When BiMg3PAs2 (P-6m2) (at 1.5 GPa) is calculated with PET-OMAD-S+D3(BJ) (machine-learned potential), the volume per atom is 27 A^3/atom. When KBr (Fm-3m) is measured, the volume is 35.94 Å³/atom (diffraction). We ran r2SCAN+D4 on KBr (potassium bromide) (Pm-3m) and found that its volume per atom is 31 A^3/atom.